DFT results

DFT-r2SCAN run on ZrSi3O8 [Fmm2], +1.5% biaxial strain in the (100) plane finished: volume = 20.8 Å³/atom
optB86b-vdW run on hexagonal TaN [No. 194] finished: volume = 10.8 Å³/atom; vs expt.: volume = 9.89 Å³/atom (diffraction)
MACE-MPA-0 (machine-learned potential) run on hexagonal AuAg2Sn [No. 187] finished: volume = 20.2 Å³/atom
rigid-ion Morse (force field) run on monoclinic ZrSiO4 [No. 3] finished: volume = 19.8 Å³/atom; vs expt.: ZrSiO4 (I41/amd): volume = 10.93 Å³/atom (diffraction)
DFT-r2SCAN run on hexagonal TiCu [No. 194] (remark: doubtful) finished: volume = 16.2 Å³/atom; vs expt.: TiCu (P4/mmm): volume = 14.08 Å³/atom (diffraction)
PET-OMat-S (machine-learned potential) run on trigonal Nb8CN7 [No. 164] finished: volume = 11.0 Å³/atom
DFT-PBE run on tetragonal Pb2TiMnO6 [No. 123], (001)-plane biaxial strain: +1% finished: volume = 12.2 Å³/atom
DFT-PBEsol run on HfZr5N6 [P-6m2] finished: volume = 11.7 Å³/atom
r2SCAN+rVV10 run on Sn2GeSi2 [Imm2] finished: volume = 26.0 Å³/atom
DFT-PBE run on rhombohedral KNbO3 [R3m] finished: volume = 13.4 Å³/atom; vs expt.: KNbO3 (P4mm): volume = 12.98 Å³/atom (diffraction)
DFT-PBE run on tetragonal Li2Mg3As2Te [No. 123] finished: volume = 20.6 Å³/atom
DFT-PBE run on GaAlAs2 [C222] finished: volume = 23.7 Å³/atom
GFN1-xTB (tight binding) run on rhombohedral SnSiGe2 [No. 160], uniaxial [0001] strain of +0.8% finished: volume = 25.4 Å³/atom
DFT-PBEsol run on wurtzite InP [No. 186] finished: volume = 25.4 Å³/atom; vs expt.: InP (F-43m): volume = 25.03 Å³/atom (diffraction)
vdW-DF-cx run on CsCl-type CsF finished: volume = 22.4 Å³/atom; vs expt.: CsF (Fm-3m): volume = 27.11 Å³/atom (diffraction)
GFN1-xTB (tight binding) run on rhombohedral PbSi4C3Ge2 [No. 160], pressure: 8 GPa finished: volume = 15.6 Å³/atom